Experiment gives GeSe (Pnma) an electron affinity of 4.27 eV (ionisation energy less the band gap). A sheet of α-GeSe (Pnma) (3 layers) was studied in HSE06@PBE, where its electron affinity χ equals 3.40 eV.

A (100) slab of Y2Sc3N5 (yttrium scandium nitride) (C2/m, no. 12) (film 9.5 angstroms in thickness) was studied in PBEsol, where its electron affinity χ equals 2.80 eV.

A freestanding sheet of ordered W0.5Mo0.5S2 (Pmma, no. 51) (2-layer) was studied in PBE+D3(BJ), where its electron affinity χ equals 4.14 eV.

Within rSCAN, a (11-20) surface slab of In2SbBi (~7 Å thick ({110} of the parent cubic lattice), outermost Bi replaced by As) is found to have an electron affinity χ of 4.43 eV.

When Bi2Te3 (R-3m) is measured, the electron affinity is 5.2 eV. Within LDA, a freestanding sheet of Bi2Te3 (bismuth telluride) (R-3m, no. 166) (3-layer) is found to have an electron affinity χ of 4.71 eV.

A (11-20) surface slab of Sr2NF (~8 Å thick ({110} of the parent cubic lattice), outermost F replaced by H) was studied in PBE, where its electron affinity χ equals 1.50 eV.

A (001) slab of pyrite-type RuTe2 (film 6.4 angstroms in thickness) was studied in PBEsol, where its electron affinity χ equals 4.48 eV.

Within PBEsol, the (10-10) surface of GaSc2N3 (P-3m1) (8.2 Å film) is found to have an electron affinity χ of 3.51 eV.

A freestanding sheet of ordered InCl0.5Br0.5 (Amm2, no. 38) (2-layer) was studied in rev-vdW-DF2 (remark: doubtful), where its electron affinity χ equals 3.19 eV.

A (100) slab of AgCuIn2S4 (silver copper indium sulfide) (I-4, no. 82) (film 5.6 angstroms in thickness) was studied in PBEsol, where its electron affinity χ equals 4.22 eV.

A (10-10) slab of SnSi5C6 (P31m, no. 157) (film 14.3 angstroms in thickness) was studied in LDA, where its electron affinity χ equals 4.21 eV.

A (100) surface slab of Mg3H2Cl4 (~7 Å thick, indexed on the ordered crystal's axes) was studied in PBE+D3(BJ), where its electron affinity χ equals 3.14 eV.